| crystal | space group | method | result | experiment |
|---|---|---|---|---|
| FeZrTe | F-43m | r2SCAN+rVV10 | elastic shear modulus 84 GPa; elastic modulus 213 GPa | - |
| B1 InN | - | r2SCAN | κ_L along a at 300 K (BTE, r2SCAN) 14.48 W/mK; lattice thermal conductivity along the b axis at 300 K (BTE, r2SCAN) 14.48 W/mK; κ_L along c at 300 K (r2SCAN-BTE) 14.48 W/mK; MFP below which phonons contribute 50% of κ_lat at 300 K (r²SCAN, BTE) 55.8 nm; isotope-pure κ_ph at T = 300 K, averaged over directions (BTE, r2SCAN) 14.50 W/mK; proportion of the scattering of heat-conducting phonons due to four-phonon processes at 300 K with the r²SCAN meta-GGA 10 % | InN (P63mc): thermal conductivity 120 W/(m K) (295 K); InN (wurtzite, P63mc): thermal conductivity 1 W/(cm K) (300 K) |